Computed values

1. Li25Zr12CN23 in Cm: r2SCAN meta-GGA bulk modulus 140 GPa
2. CoMnV5N7 in P3m1, neutral N vacancy: r2SCAN meta-GGA change in total cell magnetization due to one vacancy 1.48 μ_B
3. Cs2AuH2 in I4/mmm, (112) surface: r2SCAN+rVV10 specific surface energy 0.21 J m-2
4. KTiON in Pca21, No. 29: r2SCAN meta-GGA net magnetic moment μ 0.00 μB per atom
5. sodium titanium oxide Na2Ti2O5 in Ima2, No. 46: r2SCAN meta-GGA net magnetic moment μ 0.00 μB per atom
6. BeGeAs2 (101) in P41212, No. 92: r2SCAN meta-GGA (remark: may be polar) specific surface energy 0.78 J m-2
7. RbBa2AgHg2Se2S2F2 in C2/m: r2SCAN meta-GGA calculated density 5.89 g/cc, energy above the convex hull of competing phases 36 meV per atom, cohesion energy 3.52 eV atom⁻¹
8. silver iridium oxide AgIrO3 in Pn-3, No. 201: r2SCAN meta-GGA average volume per atom 12.9 Å^3/atom
9. calcium magnesium oxide Ca3MgO4 in Cmmm, No. 65: PBE0 net magnetic moment μ 0.00 μB per atom
10. ScNiCu2 in Pmmn, (201) surface, no spin: r2SCAN meta-GGA specific surface energy 1.62 J m-2
11. GaTeI in Pnma, No. 62, point defect Zn_Ga: the study of a defect (r2SCAN+rVV10, against HSE06's band edges, with one trapped carrier's self-interaction removed) ΔEf of the defect at midgap under optimal growth conditions for its formation 0.25 eV, acceptor-related photoluminescence band maximum ħω_max 1.28 eV
12. Na7Mg8Au7HfSn3Sb2O28 in P1: a hybrid's calculation of manganese's light (HSE06 ΔSCF on r2SCAN+U's structure, scaled to measurement) Mn²⁺ emission energy 1.64 eV